r²SCAN predicts that GaHg2AgSe4 (I-42m, No. 121) has a lattice constant a of 6.097 Å and a lattice constant c of 11.72 Å.

r²SCAN predicts that Se on the O site (Se_O) (next to 2 Ta) in Nb4TaSr2O9 (P4/mmm, No. 123) (1/18 substitution) has a lattice constant a of 4.234 Å, a lattice constant c of 12.08 Å, a mean distance from the doped site to its 2 nearest neighbours of 2.517 Å and a change in volume per atom of 4.477 %.

r²SCAN gives Sn2RbCl5 (Fmmm, No. 69) a lattice constant a of 11.44 Å, a lattice constant b of 11.44 Å and a lattice constant c of 14.37 Å.

r²SCAN gives AlGa6As5Sb2 (R3m, No. 160) a lattice constant a of 4.110 Å and a lattice constant c of 70.50 Å.

r²SCAN gives Rh substituting for Ir (4-fold site) in BaIr2Sn2 (Cmme) (1 in 12) a lattice constant a of 6.507 Å, a lattice constant b of 6.521 Å, a lattice constant c of 10.97 Å, a mean distance from the doped site to its 4 nearest neighbours of 2.671 Å and a change in volume per atom of 0.064 %.

GGA-PBEsol predicts that Cu on the Co site (Cu_Co) in WCoGdNaO6 (P21, No. 4) (1/4 substitution) has a lattice constant a of 5.351 Å, a lattice constant b of 5.493 Å, a lattice constant c of 7.728 Å, a mean distance from the doped site to its 6 nearest neighbours of 2.096 Å and a change in volume per atom of 0.446 %.

GGA-PBEsol predicts that Os on the Fe site (Os_Fe) in Fe4HfMg (F-43m, No. 216) (1/16 substitution) has a lattice constant a of 6.826 Å, a mean distance from the doped site to its 6 nearest neighbours of 2.458 Å and a change in volume per atom of 1.751 %.

r²SCAN gives Sn on the Ge site (Sn_Ge) in wurtzite-stannite ZnCu2GeS4 (Pmn21, No. 31) (1/4 substitution) a lattice constant a of 7.462 Å, a lattice constant b of 6.516 Å, a lattice constant c of 6.204 Å, a mean distance from the doped site to its 4 nearest neighbours of 2.419 Å and a change in volume per atom of 1.753 %.

r²SCAN gives Sb substituting for Si (site 2 of 7) in 21R-SiC (R3m) (14.3% Sb) a lattice constant a of 3.122 Å, a lattice constant c of 55.22 Å, a mean distance from the doped site to its 4 nearest neighbours of 2.167 Å and a change in volume per atom of 7.439 %.

HSE gives In on the Sc site (In_Sc) in Sc2S3 (R-3c, No. 167) (1/16 substitution) a lattice constant a of 6.464 Å, a lattice constant c of 17.56 Å, a mean distance from the doped site to its 6 nearest neighbours of 2.630 Å and a change in volume per atom of 0.315 %.

GGA-PBEsol gives Ge on the Sn site (Ge_Sn) in Bi2SnGa2 (I4/mmm, No. 139) (1/5 substitution) a lattice constant a of 3.816 Å, a lattice constant c of 17.36 Å, a mean distance from the doped site to its 8 nearest neighbours of 3.118 Å and a change in volume per atom of -1.038 %.

r²SCAN predicts that WCoMg2O6 (R3, No. 146) has a lattice constant a of 5.127 Å and a lattice constant c of 13.86 Å.

HSE predicts that Li3K2Br5 (C2/m, No. 12) has a lattice constant a of 14.54 Å, a lattice constant b of 4.233 Å, a lattice constant c of 10.16 Å, a density of 2.980 g/cm³, a mean distance to the nearest neighbour of 2.706 Å and a β of the conventional cell of 117.3 °.

r²SCAN predicts that ZnY2Ge (C2/m, No. 12) has a lattice constant a of 6.892 Å, a lattice constant b of 6.894 Å, a lattice constant c of 3.758 Å, a density of 5.874 g/cm³, a mean distance to the nearest neighbour of 3.077 Å and a mean distance from Ge to its 8 nearest neighbours of 3.077 Å.

r²SCAN predicts that F on the O site (F_O) (site 3 of 3) in Ti2FeKO6 (C2/c, No. 15) (1/24 substitution) (remark: not the ground state) has a lattice constant a of 9.254 Å, a lattice constant b of 11.51 Å, a lattice constant c of 6.235 Å, a mean distance from the doped site to its 2 nearest neighbours of 2.039 Å and a change in volume per atom of 0.274 %.

Experimentally, Bi2SrO6 (P-31m) has a = 5.541, c = 5.34 Å (diffraction). r²SCAN gives Bi2SrO6 (P-31m, No. 162) a lattice constant a of 5.586 Å and a lattice constant c of 5.368 Å.